Computed values

compound; space group; system; method; remark; result; expt.
RuNbB; P-62m; +3% uniaxial strain along [11-20]; PET-OMat-S (machine-learned potential); -; V/N 12.5 Å3/atom; -
Cd2Ge2N3Br3; R3; -; DFT (r2SCAN); -; V/N 18.3 Å3/atom; -
Lu2ScAlO6; R-3; R-3 order with 64% unlike pairs; DFT-PBEsol; -; E − E(R-3 order, 73% unlike pairs) 39.30 meV/atom; -
AlIn3P3As; P3m1; on the lattice of Ga3AlP3As; hybrid DFT (HSE06); -; calculated minimum direct band gap 1.852 eV; -
calcium sulfide; P6_3/mmc; -; revPBE+D3(BJ); -; V/N 27.2 Å3/atom; CaS (Fm-3m): volume 23.03 Å³/atom (diffraction)
zincblende SiGe; -; -; RPBE; -; bulk modulus B 70 GPa; -
Al2GaPAs2; Cm; -1.5% biaxial strain in the (001) plane; GFN1-xTB (tight binding); -; V/N 21.7 Å3/atom; -
InGaSb2; P3m1; +2% uniaxial strain along [11-20]; DFT-PBEsol; -; "length of lattice vector a 4.451 angstrom; unit-cell parameter c 7.333 angstrom; density ρ 5.576 g/cm³; average nearest-neighbor distance ⟨dNN⟩ 2.699 angstrom; minimum distance from Sb to its nearest neighbors 2.660 angstrom; longest Sb bond length in the first coordination shell 2.825 angstrom"; -
Ti2CaBaO6; P4/mmm; -0.75% biaxial strain in the (001) plane; rigid-ion Morse (force field); -; V/N 12.0 Å3/atom; -
AlGaHfMoO8; Cm; -2.4% biaxial strain in the (010) plane; GLLB-SC; doubtful; electron band mass 2.25 m_0; -
hcp tantalum; -; -; optB88-vdW; -; frequency of the lowest Γ-point optical mode (negative values denote imaginary frequencies) -65.39 cm^-1; -
WSTe; -; 2D sheet; hybrid DFT (HSE06); -; calculated minimum direct band gap 0.523 eV; -
Cr6C5; C2/m; -; DFT (r2SCAN); -; DOS within ~0.4 eV of EF 0.983 states/eV per atom; -
Zn5SSe2Te2; R3m; -; revPBE; -; V/N 25.9 Å3/atom; -
L12 Ni3Mn; -; +2% uniaxial strain along [111]; DFT (LDA); -; "DOS within ~0.2 eV of EF 1.003 states/eV per atom; spin polarization around the Fermi energy -11.74 %; largest local spin magnetic moment μ_spin 3.467 Bohr magnetons"; unstrained Ni3Mn (Cu3Au type, ordered, Pm-3m): ordered moment 3.18 μB (for Mn, 298 K, neutron diffraction)
Fe4Ni; Fmmm; +1% biaxial strain in the (001) plane; DFT-PBEsol; -; magnetic moment per atom 1.93 μB/atom; unstrained Fe0.8Ni0.2 (alloy): saturation moment per atom 2.22 μB
In4AsSb3; P-4m2; -; LDA (VWN); -; calculated band-gap energy 0.00 eV; -
InVP2I2; Pm; -; GW (G0W0 from PBEsol); -; calculated minimum direct band gap 0.814 eV; -
CSi3; P-3m1; -; DFT-PBE; -; "density ρ 2.691 g/cm³; average nearest-neighbor distance ⟨dNN⟩ 2.031 angstrom; length of lattice vector a 3.409 angstrom; unit-cell parameter c 11.80 angstrom; average C-site bond length (4 nearest neighbors) 2.011 angstrom"; -
SnAu3Pd; P3m1; -1.5% biaxial strain in the (0001) plane; DFT-PBE; doubtful; strain energy 3.792 meV/atom; -
Zr3HfO8; Amm2; -1.5% biaxial strain in the (001) plane; PET-MAD-S 1.6 (machine-learned potential); -; V/N 11.0 Å3/atom; -
Ga4PAs2Sb; R3m; +3% biaxial strain in the (0001) plane; PET-OMAD-S (machine-learned potential); -; "strain energy 16.34 meV/atom; mean biaxial stress (tension positive) 3.561 GPa"; -
Ga3B2P5; R3m; -; PET-OMAD-S (machine-learned potential); -; "polycrystalline shear modulus in the Voigt-Reuss-Hill approximation 59.92 GPa; polycrystalline Young's modulus (Hill) 150.2 GPa; Hill-averaged Poisson ratio 0.254; Vickers hardness predicted by an empirical model 9.048 GPa; isotropic aggregate VP 6.831 km/s; S-wave velocity of the polycrystalline material 3.925 km/s"; -
Ti2La3N3O4; I-4m2; -1% uniaxial strain along [110]; MACE-MPA-0 (machine-learned potential); -; "strain energy 0.994 meV/atom; uniaxial stress σ (positive in tension) -2.367 GPa"; -